[PBE] Fe3Zn (#223): magnetic moment per atom = 1.7 μ_B/atom
[PBE] L12 ScRh3: magnetic moment per atom = 0.0 μ_B/atom
[r²SCAN+U] Mn5F12 (#148): volume per atom = 13 Å^3/atom
[r²SCAN+rVV10] CuMgScS3 (R3m): modulus of elasticity in shear = 38 GPa, elastic modulus = 98 GPa
[PBE] Cu2CrCl5 (#8): E_f = -0.8 eV atom⁻¹
[HSEsol] BaAg2As4 (#139): E_f = -0.3 eV atom⁻¹
[PBEsol+DMFT at 600 K] ThCo3Cu2 (#191), double counting: following, kelvin: 600: magnetic-ion share of the DMFT DOS at the gap edge where that share is smaller (0 if gapless or if a wide band sets the gap) = 0.0 %
[r²SCAN+U] Li7Fe9O16 (#1): conduction-band-edge exchange splitting ΔEex = 0.05 eV
[r²SCAN+rVV10] Rb2LiBr3 (Cmcm): magnetic moment per atom = 0.0 μ_B/atom
[PBE] Cr2Ru2C (P-3m1): ρ_calc = 9.30 g/cm³, formation energy ΔEcp relative to the most competing phases = 38 meV/atom, atomisation energy per atom = 5.95 eV atom⁻¹, N(EF) = 0.81 per eV per atom
[r²SCAN+rVV10] P2O5 (P21): E_f = -2.1 eV atom⁻¹; vs experimental value: P4O10 (hexagonal, R3c): formation enthalpy -2984 kJ/mol (single crystal, 298.15 K, relative to white phosphorus)
[r²SCAN] YMg3N3 (P63/mmc): ρ_calc = 3.68 g/cm³, atomisation energy per atom = 4.54 eV atom⁻¹
[PBEsol] BaLaCu2O5 (#123): volume per atom = 13 Å^3/atom
[PBEsol] Li6Sb4S9 (#12): volume per atom = 21 Å^3/atom
[PBE] YBC (Cmcm): E_f = -0.4 eV atom⁻¹
[r²SCAN] Bi2HgF8 (#12): volume per atom = 14 Å^3/atom
[r²SCAN+U] MnSnF6 (#148): volume per atom = 14 Å^3/atom; vs experimental value: volume 14.93 Å³/atom (diffraction)
[r²SCAN] LiCuBeGe (#216): magnetic moment per atom = 0.0 μ_B/atom
[r²SCAN+U] Sr2VO4 (#14): E_f = -3.0 eV atom⁻¹
[r²SCAN+U] AgFe2O4 (#10): maximum local magnetic moment = 3.91 μ_B, saturation magnetization = 0.03 T, magnitude of the spin polarisation of the Fermi-level density of states = 49 %, FM stabilisation energy against the most favourable competing order = -54 meV per magnetic atom
[HSE06] PtTe2 (platinum ditelluride) (#194): calculated energy band gap = 0.4 eV; vs experimental value: PtTe2 (layered 1T, P-3m1): band gap 0.5 eV (monolayer, scanning tunneling spectroscopy)
[r²SCAN+rVV10] GdH2Cl (R-3m): E_f = -1.4 eV atom⁻¹
[rev-vdW-DF2] As2Se2S (#12): magnetic moment per atom = 0.0 μ_B/atom
[G0W0 with the Bethe-Salpeter equation (from r²SCAN)] α-quartz silicon dioxide (remark: estimated for the indirect exciton, with the direct one at 8.87 eV): calculated optical band gap (G0W0-BSE) = 8.56 eV; vs experimental value: band gap 8.6 eV (XPS valence edge plus core-level electron energy loss onset)